First-principles data

PBEsol+D3(BJ) run on In2SSe (P3m1), 2D slab, 2L finished: conduction band minimum below the vacuum level = 4.72 eV
DFT-r2SCAN run on C2MoSi (P3m1), boron on the carbon site (site 4 of 6), site fraction 1/24 finished: DOS within ~0.4 eV of EF = 0.421 states/eV per atom
DFT-PBEsol run on SrCaSn (Pnma) finished: cell length a = 8.310 Å, b-axis length = 5.129 Å, unit cell dimension c = 9.517 Å, calculated density = 4.035 g/cm^3, mean nearest-neighbor separation = 3.255 Å, mean Sn–neighbor distance (9 nearest neighbors) = 3.412 Å; vs measured: a = 8.421, b = 5.168, c = 9.685 Å (single crystal, single-crystal X-ray diffraction, on the paper's own axes)
DFT-PBEsol run on MgMn2O4 (I41/a), N substituting for O, 12.5% N (remark: not the ground state) finished: total magnetization of the cell = 11.03 μB, max. atomic spin moment ms = 3.448 μB